With BLYP, we obtain for the S-phase Al2CuMg (001) surface (7.0-Å-thick slab) a theoretical band gap of 0.00 eV.
With PBEsol+D3(BJ), we obtain for an atomically thin sheet of Ga2TeSe (P3m1) (1L) a theoretical band gap of 1.28 eV. In the lab, GaTe0.5Se0.5 (alloy, monoclinic, C2/m) shows a band gap of 1.8 eV (nanostructure, photoluminescence).
With HSE06@PBE, we obtain for the anatase-type zirconia (110) surface (I41/amd) (7.0-Å-thick slab) a theoretical band gap of 5.29 eV. Experimentally, bulk ZrO2 (phase not stated) has a band gap of 5.6 eV (nominal reported gap).
With rVV10, we obtain for the (001) surface of rock-salt ZrN (Fm-3m) (11.4 Å film) a theoretical band gap of 0.00 eV. In the lab, bulk ZrN (NaCl type, Fm-3m) shows a band gap of 0 eV (a metal, no gap).
With DFT (PBE), we obtain for the hafnium tin oxide HfSnO4 (Cmmm) a theoretical band gap of 2.16 eV.
With GLLB-SC, we obtain for Ge (P43212) a theoretical band gap of 0.48 eV.
With rev-vdW-DF2, we obtain for Mo3WTe4SSe3 (Pm) a theoretical band gap of 0.76 eV.
Calculations on an atomically thin sheet of tungsten disulfide (WS2) (P63/mmc) (1L) with DFT (PBEsol) yield a theoretical band gap of 1.91 eV. Experiment gives WS2 (2H monolayer, P63/mmc) an optical gap of 2.02 eV (monolayer, film, 80 K, photoluminescence).
Calculations on cubic titanium disulfide with r2SCAN meta-GGA yield a theoretical band gap of 0.00 eV. In the lab, TiS2 (CdI2 type, P-3m1) shows a band gap of 0.3 eV (single crystal).
Calculations on LiNbO3-type lithium tantalate with HSE06 hybrid DFT yield a theoretical band gap of 5.26 eV. Experimentally, it has a band gap of 4.8 eV.
With GLLB-SC, we obtain for a sheet of SnPtSe4 (P21/m) (2 layers) a theoretical band gap of 1.41 eV.
Calculations on a (0001) film of CaMg2Sb2 (about 8 Å thick, with Pb for the outermost Mg) with HSE06@PBE (remark: doubtful: the gap is so narrow that the bands may be crossed or inverted) yield a theoretical band gap of 0.14 eV.
With DFT-LDA, we obtain for the molybdenum tungsten vanadium sulfide MoW2VS8 (Pmm2) a theoretical band gap of 0.00 eV.
With DFT (PBEsol), we obtain for a sheet of Bi2Sb4Se9 a theoretical band gap of 0.53 eV.
Calculations on the NbTaAsP (010) surface (Imm2) (8.5-Å-thick slab) with DFT (PBE) yield a theoretical band gap of 0.00 eV.
Calculations on the (10-10) surface of GaAl5N6 (P31m) (14.1 Å film) with HSE06@PBE yield a theoretical band gap of 4.16 eV.
With DFT (PBE), we obtain for intermetallic MgTiCu2 (P4/mmm) a theoretical band gap of 0.00 eV.
Calculations on GaBAs2 (R3m) with HSE06@PBE yield a theoretical band gap of 0.84 eV.
Calculations on S (Pm-3m) with r²SCAN+D3(BJ) yield a theoretical band gap of 0.00 eV. Measurements on S (Fddd) find a band gap of 2.65 eV (298 K).
With PBE0@PBE, we obtain for the monoclinic hafnium oxide (010) surface (5.2-Å-thick slab) a theoretical band gap of 4.20 eV. In experiments on bulk HfO2 (monoclinic, P21/c), the band gap is 5.7 eV.
Calculations on the Al3PAsSb (010) surface (Cm) (6.1-Å-thick slab) with HSE06@PBE yield a theoretical band gap of 0.76 eV.
Calculations on a (100)-oriented surface of argutite (germanium dioxide) (11.0-Å-thick slab) with HSE06@PBE yield a theoretical band gap of 4.04 eV. Experiment gives bulk GeO2 (rutile, P42/mnm) a band gap of 4.68 eV.
With DFT (PBE), we obtain for a (110)-oriented surface of silica (SiO2) (I-4) (6.2-Å-thick slab) a theoretical band gap of 3.62 eV. As measured, bulk SiO2 (phase not stated) has a band gap of 9.0 eV (300 K).
Calculations on the tungsten molybdenum oxide WMoO6 (Pm) with HSE06@PBE yield a theoretical band gap of 2.95 eV.